DFT results

According to r²SCAN, Li substituting for Ag in AgAl7 in Fm-3m (1 in 4) has a substitution energy of -0.38 eV.
According to r²SCAN, Mo8Rh4AlNi3 in I4/mmm has an energy of formation of -0.06 eV per atom.
According to DD-r2SCANH, a neutral Zr vacancy (site 2 of 2) in Hf3Zr2SSe9 in P3m1 (45-atom cell) (remark: doubtful: the moment doesn't fit the electron count, so bands are partly filled on this k-mesh) has a calculated gap between filled and empty levels of 0.000 eV, a net spin moment of the cell of 3 μB and a largest spin moment on one atom of 0.401 μB.
According to r²SCAN, the (100) surface of NbNiSi2 in P4/nmm (3.5 Å film) has a surface energy of 2.22 J/m².
According to PET-OMat-S+D3(BJ) (machine-learned potential), ordered BiSbS0.5Te2.5 in P2/m, no. 10 (remark: without LO-TO splitting) has a top optical phonon of 167 cm⁻¹.
At the DFT-LDA level, the neutral Vac_Te defect (6-fold site) in TeAs2 in P-3m1, no. 164 (63-atom cell, Te-rich) (remark: doubtful) shows a defect formation energy of 1.76 eV.
At the HISS level, InGeGaTe3 in Fmm2, no. 42 shows a density of states within about 0.4 eV of the Fermi level of 0.266 states/eV per atom.
According to GGA-PBEsol, AgZn4 in I4/mmm, no. 139 (remark: doubtful) has a density of states within about 0.4 eV of the Fermi level of 0.264 states/eV per atom.
At the PBEsol+DMFT level, Ni3In in P63/mmc shows a largest lasting moment of a d shell in the paramagnet of 0.179 μB, a largest instantaneous moment of a d shell of 1.003 μB and a mass enhancement of the quasiparticles of 1.868.
According to HSE, a (101)-cut slab of Cu2Al5 (about 8 Å thick, with Co for the outermost Cu) has a net moment of 0.14 μB per atom.
At the PBEsol+DMFT level, Pt2NiPdS8 in P-1, no. 2 shows a largest lasting moment of a d shell in the paramagnet of 0.118 μB, a largest instantaneous moment of a d shell of 1.124 μB and a mass enhancement of the quasiparticles of 1.092.
At the HSE12 level, the (110) surface of Ag2HgGeS2Te2 in Fmm2 (9.0 Å film) (remark: doubtful: the cells may differ in a second way, such as a distortion that only some of them made, so their differences needn't come from the stated change) shows a calculated smallest direct gap of 2.136 eV.
According to HSE, the (11-20) face of KCd2Zn2As3 in R-3m, no. 166 (8.4 Å film) has an electron affinity of 3.25 eV.
According to DFT-LDA, Mg2Ag4Ga2OF13 in Pm, no. 6 (middle pair) has a net spin moment of the cell of 2 μB and a largest spin moment on one atom of 0.469 μB.
According to rev-vdW-DF2, the (110) face of RhCu4Zn5 in P4/mmm, no. 123 (4.2 Å film) (remark: doubtful) has a density of states within about 0.2 eV of the Fermi level of 0.442 states/eV per atom.
According to MACE-MPA-0+D3(BJ) (machine-learned potential), the (010) face of AgZnGaTe3 in Cm, no. 8 (6.5 Å film) has a surface energy of 0.41 J/m².
At the MACE-MPA-0 (machine-learned potential) level, the Au_Nb defect in cubic Laves phase NbCr2 (1 in 8) shows a substitution energy of 0.61 eV.
At the mBEEF level, the (110) face of Y3Co2Zn in P4/mmm, no. 123 (4.7 Å film) (remark: doubtful: it includes the strain energy of another functional's geometry) shows a surface energy of 1.23 J/m².
At the DD-r2SCANH level, the Br_Cl defect in matlockite-type gadolinium oxide chloride (1 in 8) shows a calculated widest gap near the Fermi level of 6.756 eV, a calculated gap between filled and empty levels of 6.756 eV, a net spin moment of the cell of 56 μB and a largest spin moment on one atom of 6.952 μB.
According to SG4, B5N4As in I-4m2, no. 119 has a density of states within about 0.4 eV of the Fermi level of 0.073 states/eV per atom.
According to HSE03, the neutral Vac_Y defect (next to 12 Ni and 4 Y) in Y3HfNi8 in R3m, no. 160 (36-atom cell) has a density of states within about 0.4 eV of the Fermi level of 0.539 states/eV per atom.
According to HSE, Rb2Se5 in C2/m, no. 12 has a volume of 32.3 Å³ per atom. Measurements on Rb2Se5 (P212121) find a volume of 32.22 Å³/atom (diffraction).
At the PBEsol+DMFT level, Ba2TiMoO6 in I4/mmm shows a largest lasting moment of a d shell in the paramagnet of 1.374 μB and a largest instantaneous moment of a d shell of 2.008 μB.
At the r²SCAN level, the I_S defect in germanium(IV) sulfide in I-42d, no. 122 (1 in 20) shows a net spin moment of the cell of 1 μB and a largest spin moment on one atom of 0.220 μB.